crystal & space group & system & functional & remark & result & experiment \\
\hline
Sr2MgAg3Bi4 & P-4m2 & neutral interstitial magnesium (Mg_i), 30-atom cell, chemical potentials of the pure elements & HSE06 & doubtful: it includes the strain energy of another functional's geometry & defect formation energy 2.44 eV & - \\
Ir2NiO6 & P42/mnm & (1 0 1) facet, 8.0 Å thick film & PET-OMat-S (machine-learned potential) & - & surface energy σ 1.78 J/m² & - \\
PrRh2Si2 & I4/mmm & (100) surface, 4.0 Å film & PBEsol+DMFT & - & largest long-lived d-shell local moment in the paramagnetic state 0.065 μ_B; largest instantaneous d-shell magnetic moment 1.140 μ_B; mass enhancement m*/m 1.037 & - \\
Hf2IrSi2 & P4/mbm & (1 0 0) facet, 12.4 Å thick film & PBEsol & - & work function Φ 3.97 eV & - \\
B20 NiSi & - & - & GAM & - & near-Fermi-level density of states (DOS, window half-width ≈ 0.4 eV) 0.331 states/eV per atom & - \\
Mo2VSnS8 & P3m1 & neutral vacancy on the molybdenum sublattice (v_Mo) (site 1 of 2), 36-atom cell, chemical potentials of the pure elements & HSE06 & doubtful: it includes the strain energy of another functional's geometry & defect formation energy 6.37 eV & - \\
TaTcIrAl & F-43m & (110) surface, 13.1 Å film & r²SCAN & - & surface energy σ 2.90 J/m² & - \\
As & P-3m1 & - & r2SCAN+D3(BJ) & - & a-axis lattice constant 3.582 angstrom; lattice constant c 4.509 angstrom; mass density 4.966 g/cm^3; mean distance to the closest neighbouring atom 2.477 angstrom; average layer spacing d_avg 4.509 angstrom & As (P-3m1): a = 3.61 Å (film, 1 layer, low-energy electron diffraction); As (grey, trigonal, R-3m): density = 5.73 g/cm³ (298 K) \\
CrIr2 & Cmcm & (0 0 1) facet, 4.2 Å thick film & HSE12 & doubtful: it includes the strain energy of another functional's geometry & surface energy σ 2.81 J/m² & - \\
LiInF3 & P-1 & - & PBEsol & - & volume per atom 15.7 Å³ per atom & - \\
ScNi4As2 & P42/mnm & (0 0 1) facet, 3.7 Å thick film & HSE06 & - & near-Fermi-level density of states (DOS, window half-width ≈ 0.2 eV) 0.373 states/eV per atom & - \\
Pb3CdS4 & Imm2 & (1 0 0) facet, 8.1 Å thick film & PBEsol & - & EA 3.41 eV & - \\